Simulation summary

crystal, symmetry, case, lab value, method, result
YNb2O6, C2/m, "(010) surface, 5.7 Å film", -, r²SCAN, mean distance to the nearest neighbour 1.942 Å; distance between the film's outermost nuclei 4.673 Å; shortest distance between two atoms 1.800 Å
Pb4Cd2Se5Te, "P-3m1, trigonal", "(10-10) surface, 7.4 Å film", -, LAK, ionization energy 4.92 eV
Hf3VN4, "R-3m, rhombohedral", "niobium replacing hafnium (site 1 of 3), 5.56% Nb", -, PBEsol, density of states within about 0.4 eV of the Fermi level 0.451 states/eV per atom
Mg3ZnCd2Se3Te3, "Cm, monoclinic", -, -, DD-r2SCANH, calculated band gap 2.55 eV
Ti2ZnAl, "P4/mmm, tetragonal", -, -, PBEsol, volume 15.3 Å³/atom
Ti6C5O, "C2/m, monoclinic", "(010) surface, 9.1 Å film", -, r²SCAN, surface energy 4.24 J/m2
V6WGe, Amm2, -, -, HSE06, density of states within about 0.4 eV of the Fermi level 0.765 states/eV per atom
double perovskite Ba2CoWO6, -, -, a = 8.103 Å (diffraction), r²SCAN, lattice constant a 8.089 Å